First-principles data

HSE06 gives K2Cd(SeO3)2 (R-3m) a computed energy band gap of 5.47 eV. Measurements on it find a band gap of 4.77 eV (powder, UV-vis diffuse reflectance). r2SCAN gives orthorhombic SrGa (Cmcm, #63) a computed energy band gap of 0.00 eV. HSE06 predicts that Ca3SnO (R-3m) has a computed energy band gap of 1.02 eV. HSE06 gives monoclinic Cs2S2O7 (C2, #5) a computed energy band gap of 6.88 eV. r2SCAN+rVV10 gives orthorhombic Cs2SiP2 (Ibam, #72) a computed energy band gap of 1.56 eV. HSE06 predicts that rhombohedral BiI3 has a computed energy band gap of 3.08 eV. In the lab, BiI3 (R-3) shows an optical gap of 1.73 eV (298 K, optical absorption). r2SCAN+rVV10 predicts that cubic Rb3Al4SbBr12 (I23, #197) has a computed energy band gap of 4.21 eV. HSE06 gives Cs2Pb3Te3Cl2 (I4/mmm) a computed energy band gap of 1.58 eV. HSE06 predicts that triclinic KSnTaS5 (P1, #1) has a computed energy band gap of 2.27 eV. r2SCAN gives tetragonal Ti2NbH (I-4m2, #119) a computed energy band gap of 0.00 eV. DD-r2SCANH with spin-orbit coupling gives CsSrBiO3 (P63mc) a computed energy band gap of 5.60 eV. r2SCAN gives CaAlTcO6 (F-43m) a computed energy band gap of 0.73 eV.